Computed values

compound & space group & case & method & volume [Å³/atom] & experiment \\
\hline
cubic Ba$_2$ZrSnO$_6$ & Fm-3m & at 8 GPa & MACE-MPA-0 (machine-learned potential) & 14.3 & - \\
CsCl-type MgAu & - & - & r2SCAN meta-GGA & 17.4 & volume = 17.31 Å³/atom (diffraction) \\
Sc2ZnPb & P4/mmm & +1.5% uniaxial strain along [100] & DFT (PBEsol) & 20.6 & - \\
rhombohedral ZnIn$_2$SiO$_6$ & R-3 & - & DFT (PBE) & 10.8 & - \\
trigonal ordered In$_{0.5}$Ga$_{0.5}$N & P3m1 & at 9 GPa & GFN1-xTB (tight binding) & 13.7 & - \\
D022 TaAl3 & I4/mmm & - & DFT (PBE) & 15.9 & volume = 15.75 Å³/atom (293 K, diffraction) \\
Nb4AsP3 & Pmm2 & - & PET-OMat-S (machine-learned potential) & 16.6 & - \\
hexagonal LiFeN & P6$_3$mc & +1.5% uniaxial strain along [0001] & DFT (PBE) & 11.1 & - \\
trigonal Co$_2$Pd & P-3m1 & +1.5% biaxial strain in the (0001) plane & MEAM (force field) & 12.7 & - \\
P-AuBr & - & -1.5% uniaxial strain along [100] & PBE+D3(BJ) & 27.2 & unstrained AuBr (P42/ncm): volume = 28.02 Å³/atom (diffraction) \\
rhombohedral Zr$_2$Rh$_4$AlSb & R-3m & - & DFT (PBEsol) & 16.2 & - \\
monoclinic Al$_2$TaNbO$_8$ & Cm & -2% biaxial strain in the (010) plane & MACE-MPA-0 (machine-learned potential) & 11.9 & - \\